First-principles data

CsCuHfSe3 (Cmcm) by HSE06 → calculated least direct gap 1.20 eV, calculated band gap with spin-orbit coupling 1.15 eV, density 6.28 g/cm³, energy above competing phases -13 meV/atom [experiment: band gap = 1.2 eV (powder, diffuse reflectance)]
Mg2Sc7InTiTe14Se2 (R3m) by HSE06 → calculated least direct gap 0.60 eV
Cd2Zr3O8 (C2/m) by HSE06 → calculated least direct gap 4.96 eV
Mo3Sb2O14 (P-1) by HSE06 → calculated least direct gap 2.70 eV
Mg3Te2I2 (R-3m) by HSE06 → calculated least direct gap 2.59 eV
MnSi2O6 (C2/c) by HSE06 → calculated least direct gap 3.50 eV
NaLiO (P4/nmm) by HSE06 → calculated least direct gap 5.10 eV
AsPO5 (C2/c) by HSE06 → calculated least direct gap 4.87 eV, calculated band gap with spin-orbit coupling 4.87 eV
Ga2Si2O7 (C2/m) by HSE06 → calculated least direct gap 5.74 eV, calculated band gap with spin-orbit coupling 5.74 eV
monoclinic hafnium(IV) oxide by r2SCAN → calculated least direct gap 4.66 eV [experiment: smallest direct gap = 5.61 eV (monoclinic, powder, 300 K, diffuse reflectance)]
TlBaBiTeO6 (F-43m) by HSE06 → calculated least direct gap 2.74 eV, calculated band gap with spin-orbit coupling 2.22 eV
NiGe2O6 (P42/mnm) by HSE06 → calculated least direct gap 1.63 eV
Li6TeS2 (P-31m) by HSE06 → calculated least direct gap 3.34 eV, calculated band gap with spin-orbit coupling 3.17 eV, density 2.04 g/cm³, energy above competing phases 127 meV/atom
zinc metaarsenite (P4/mnc) by HSE06 → calculated least direct gap 2.70 eV
MgHgS2 (I-42d) by HSE06 → calculated least direct gap 2.26 eV
La6PtI10 (P-1) by HSE06 → calculated least direct gap 0.52 eV
InGa2Al3As6 (P31m) by HSE06 → calculated least direct gap 1.60 eV, calculated band gap with spin-orbit coupling 1.49 eV
half-Heusler YPdSb (F-43m) by HSE06 → calculated least direct gap 1.33 eV, calculated band gap with spin-orbit coupling 0.33 eV
TlScSiS4 (C2/m) by HSE06 → calculated least direct gap 2.95 eV, calculated band gap with spin-orbit coupling 2.83 eV
SrLa2WO7 (Cmcm) by HSE06 → calculated least direct gap 3.16 eV, density 6.61 g/cm³, energy above competing phases 54 meV/atom
InBrCl2 (Fddd) by HSE06 → calculated least direct gap 4.15 eV, calculated band gap with spin-orbit coupling 4.10 eV
BiTaO5 (Cc) by HSE06 → calculated least direct gap 2.12 eV
BiAlF6 (R-3) by HSE06 → calculated least direct gap 7.07 eV
HgZn3Te4 (Pmn21) by HSE06 → calculated least direct gap 1.65 eV